Within DFT-LDA, Hf3N in P6_322 is found to have a volume of 16.5 Å³/atom.

Within GGA-PBEsol, CuAg5ZnO8 in Immm is found to have a volume of 14.7 Å³/atom.

Within PET-OMat-S (machine-learned potential), TaVGa in Imma is found to have a volume of 15.4 Å³/atom.

ZrAuZn2 in Cmcm was studied in HSE, where its volume equals 17.2 Å³/atom.

Within r²SCAN+D3(BJ), Hf2ZrS3Se3 in P31m is found to have a volume of 23.9 Å³/atom.

ZrTaAu8 in Cmmm was studied in SCAN+rVV10, where its volume equals 17.4 Å³/atom.

Within r²SCAN, Cu4Pt4Au in Imm2 is found to have a volume of 14.0 Å³/atom.

Within HISS+SOC, Sr4Rh2Au2CN in I4/mmm is found to have a volume of 22.3 Å³/atom.

Within HSE, HfTiFe2Ir2Ga2 in P-4m2 is found to have a volume of 13.8 Å³/atom.

Within GGA-PBEsol, Pt8CuAg3Ga4 in Immm is found to have a volume of 14.7 Å³/atom.

Within GGA-PBEsol, Ga3Al2P4Sb in C2 is found to have a volume of 21.8 Å³/atom.

Within r²SCAN+D3(BJ)-ATM, TiSnSb in Fddd is found to have a volume of 21.5 Å³/atom. In the lab, TiSnSb (Fddd) shows a volume of 21.56 Å³/atom (diffraction).

rock-salt MgSe was studied in GGA-PBEsol, where its volume equals 20.2 Å³/atom.

Ni2AuIn in P6mm was studied in r²SCAN, where its volume equals 16.3 Å³/atom.

Ca4MgTe3S2 in Imm2 was studied in mBEEF, where its volume equals 28.3 Å³/atom.

Within r²SCAN, Pb3Sn2SeTe4 in Imm2 is found to have a volume of 33.1 Å³/atom.